Computed values

At the LDA level, trigonal TaNbVN$_3$ (P3m1, #156) shows a volume of 9.8 Å³ per atom.
At the PET-OMAD-S (machine-learned potential) level, trigonal GaTaC$_2$ (P3m1, #156) (remark: without LO-TO splitting) shows a highest zone-center phonon of 772 cm⁻¹.
At the LDA level, monoclinic Mg$_2$SiGeO$_6$ (Cm, #8) (remark: doubtful: it includes the strain energy of another functional's geometry) shows a formation energy of -2.75 eV per atom.
According to PBEsol, trigonal Sn$_6$S$_5$Se (P$\bar{3}$m1, #164) (at the lattice parameters of Pb$_6$S$_5$Se) has a shear modulus (Hill average) of 28.62 GPa, a Young's modulus (Hill average) of 70.07 GPa, an elastic constant C11 of 78.52 GPa, an elastic constant C12 of 20.31 GPa, an elastic constant C13 of 28.50 GPa and an elastic constant C33 of 69.36 GPa.
According to PBE, Cd2Sb2O7 (Fd-3m) (-3% biaxial strain in the (001) plane, other dimensions held) has a mean distance to the nearest neighbour of 2.034 Å, a shortest distance from O to its first shell of neighbours of 1.958 Å and a longest distance from O to its first shell of neighbours of 2.217 Å.
At the PET-MAD-S 1.6 (machine-learned potential) level, A15 Nb$_3$Sn (Pm$\bar{3}$n, #223) shows a volume of 18.8 Å³ per atom. When it is measured, the volume is 18.33 Å³/atom (diffraction).
According to PBEsol, Fe5Ni (Cmmm) (-1% uniaxial strain along [100]) has a lattice constant a of 2.784 Å, a lattice constant b of 3.937 Å, a lattice constant c of 11.84 Å, a density of 8.647 g/cm³, a mean distance to the nearest neighbour of 2.410 Å and a shortest distance from Ni to its first shell of neighbours of 2.409 Å.
At the MACE-MPA-0 (machine-learned potential) level, TaHfC2 (P4/mmm) shows a lowest optical phonon at the zone centre (negative if imaginary) of 140.0 cm⁻¹.
According to r2SCAN, tetragonal Pb$_2$CO$_3$Br$_2$ (P4/mbm, #127) (5 GPa) has a theoretical band gap of 3.23 eV.
At the LDA level, orthorhombic TaV$_2$W$_3$ (Cmmm, #65) (ε = +1.5% along [100], all other strain components zero) shows a mean distance to the nearest neighbour of 2.620 Å, a shortest distance from V to its first shell of neighbours of 2.599 Å and a longest distance from V to its first shell of neighbours of 3.147 Å.
According to PET-MAD-S 1.6 (machine-learned potential), TiSi (Cmmm) has a volume of 14.5 Å³ per atom.
According to r2SCAN, trigonal TiSiC$_2$ (P3m1, #156) has a density of 3.646 g/cm³, a mean distance to the nearest neighbour of 1.842 Å, a lattice constant a of 3.039 Å, a lattice constant c of 17.07 Å and a mean distance from the Ti site to its first shell of neighbours of 2.232 Å.
According to PBE, triclinic Li$_2$BiPF$_{12}$ (P$\bar{1}$, #2) (remark: doubtful) has an electron effective mass of 2.10 electron masses.
According to r2SCAN, tetragonal SrCaGaTaO$_6$ (I$\bar{4}$, #82) (+3.6% (001) biaxial strain, out-of-plane dimension fixed) (remark: doubtful) has a hole mass (harmonic mean over directions) of 1.827 m_e.
According to SCAN, gamma-TiCu (P4/nmm, #129) has a density of states within about 0.2 eV of the Fermi level of 0.561 states/eV per atom and a mean Fermi velocity of 3.870 10⁵ m/s.
According to r2SCAN, tetragonal SnZnO$_2$ (P$\bar{4}$m2, #115) has a formation energy of -1.13 eV per atom.
According to MACE-MPA-0 (machine-learned potential), Al4WC5 (R-3m) (remark: without LO-TO splitting) has a highest zone-center phonon of 574 cm⁻¹.
At the PBEsol level, hexagonal LiFeN (P6$_3$mc, #186) shows a lowest optical phonon at the zone centre (negative if imaginary) of 62.02 cm⁻¹.
At the GFN1-xTB (tight binding) level, hexagonal SiC (P$\bar{6}$m2, #187) (+1.2% biaxial strain parallel to (0001)) shows a lowest optical phonon at the zone centre (negative if imaginary) of 14.95 cm⁻¹.
According to PBE, rhombohedral Al$_2$O$_3$ (R$\bar{3}$, #148) (-4.5% (0001) biaxial strain, out-of-plane dimension fixed) has a lowest optical phonon at the zone centre (negative if imaginary) of 287.6 cm⁻¹, a mean electronic relative permittivity of 3.066, a long-wavelength refractive index (mean over directions) of 1.751 and a birefringence (extraordinary less ordinary index) of -0.015. Experiment gives unstrained Al2O3 (phase not stated) an electronic permittivity of 3.1 (from n squared) and a size of the birefringence of 0.008. Experiment gives unstrained Al2O3 (sapphire, R-3c) a refractive index of 1.762 (mean index).
At the WC level, rhombohedral CoPt$_2$Cu$_2$ (R3m, #160) shows a density of states within about 0.2 eV of the Fermi level of 0.777 states/eV per atom, a spin polarisation near the Fermi level of -54.40 % and a largest spin moment on one atom of 1.767 μB.
According to GFN1-xTB (tight binding), hexagonal ordered W$_{0.5}$Mo$_{0.5}$S$_2$ (P$\bar{6}$m2, #187) (+1.2% [0001] uniaxial strain) (remark: doubtful: it relaxed to a cell whose proportions differ from the given one's by over 8%) has a volume of 17.5 Å³ per atom.
At the HSEsol level, Al2B3N5 (R3m) shows a theoretical band gap of 3.97 eV.
At the r²SCAN+rVV10 level, trigonal Cr$_3$Ta$_3$C$_4$ (P$\bar{3}$m1, #164) (5 GPa) shows a magnetic moment of 0.55 μB per atom.